DFT results

According to r2SCAN, orthorhombic La2Cu2O5 (No. 55) has a largest local moment of 0.51 μB, a magnetization of 0.00 T and an energy advantage of parallel spin alignment over the best alternative arrangement of -91 meV per magnetic atom.
According to r2SCAN, Cs15Mn2O3 (P-6) has a formation enthalpy of -0.53 eV/atom.
At the PBE level, hexagonal Ti5Ga3 (No. 193) shows a mean atomic volume of 16.6 Å3/atom. Experiment gives Ti5Ga3 (P63/mcm) a volume of 16.55 Å³/atom (diffraction).
According to the learned potential PET-MAD, at its own relaxed structure and not DFT's, trigonal Ba2As (No. 164) has a MLFF-relaxed volume of 53.45 Å3/atom, a ΔE_f (MLIP-only relaxation) of -1.122 eV/atom and an energy above the hull after geometry optimization with a machine-learning force field alone of 28 meV/atom.
At the r2SCAN+U level, monoclinic Lu4Fe3O12 (No. 5) shows a formation enthalpy of -2.70 eV/atom.
At the r2SCAN level, orthorhombic Cs2CoCl4 (No. 62) shows a mean atomic volume of 33.4 Å3/atom.
According to r2SCAN, hexagonal ScFe3B2 (No. 191) has a formation enthalpy of -0.29 eV/atom.
At the r2SCAN level, tetragonal CeZrAs4 (No. 99) shows a formation enthalpy of -0.97 eV/atom.